First-principles data

tetragonal LaBiTe (space group No. 129), (001) surface plane
functional: DFT (r2SCAN)
workfunction: 5.16 eV

CuAlGeS4 (space group I-4)
functional: r2SCAN+rVV10
shear modulus: 31 GPa
Young's modulus: 79 GPa

rhombohedral Mg$_3$InGaO$_6$ (space group No. 160)
functional: DFT (r2SCAN)
net magnetization: 0.00 μB per atom

orthorhombic Sb$_2$Se$_2$S (space group No. 62)
functional: r2SCAN+D4
crystallographic density D$_x$: 5.24 g/cc
energy relative to the most stable decomposition products: -1 meV atom⁻¹

CaIn (space group Pm-3m), (221) surface
functional: DFT (r2SCAN)
remark: perhaps lowered by a distortion
E$_{surf}$: 0.78 J/m2

double perovskite Ba$_2$NiMoO$_6$
functional: DFT (r2SCAN)
shear modulus: 76 GPa
Young's modulus: 194 GPa

orthorhombic Cu$_2$CdSnSe$_2$S$_2$ (space group No. 42)
functional: DFT (r2SCAN)
cell volume per atom: 22.8 Å3/atom

CaCuSeF (space group P4/nmm)
functional: r2SCAN with spin-orbit coupling
Rashba-like share of the spin pattern at the bottom of the conduction band (r2SCAN meta-GGA): 0.00 %
valley splitting Δ$_v$ of the valence band edge at the r²SCAN level: 0.000 meV

Mn2RuSi (space group F-43m)
functional: DFT (r2SCAN)
mean energy for a set of vacant lattice sites: 0.45 eV

monoclinic MgTeO$_4$ (space group No. 14)
functional: G0W0 with spin-orbit coupling
computed band gap: 4.11 eV

orthorhombic WIr$_2$ (space group No. 63)
functional: DFT (r2SCAN)
shear modulus: 205 GPa
Young's modulus: 520 GPa

Ba2Ce2O5 (space group Pbam)
functional: DFT (r2SCAN)
computed smallest direct band-gap energy E$_g$,dir: 0.44 eV

ScNbP (space group Pnma)
functional: DFT (r2SCAN)
bulk modulus B: 148 GPa

cubic perovskite PbHfO$_3$
functional: hybrid DFT (HSE06)
computed smallest direct band-gap energy E$_g$,dir: 3.50 eV
computed SOC-corrected band gap: 3.12 eV
crystallographic density D$_x$: 10.21 g/cc
energy relative to the most stable decomposition products: 79 meV atom⁻¹
measured: PbHfO3 (perovskite, Pbam): band gap 3.4 eV (optical measurement)

rhombohedral CdZn$_3$Te$_4$ (space group No. 160)
functional: hybrid DFT (HSE06)
computed smallest direct band-gap energy E$_g$,dir: 1.88 eV
computed SOC-corrected band gap: 1.57 eV

fluorite-type CoSi2 (space group Fm-3m), (331) surface, no spin
functional: r2SCAN+rVV10
workfunction: 5.02 eV
measured: CoSi2 (Fm-3m): work function 4.4 eV (approximate mid-value of reported values)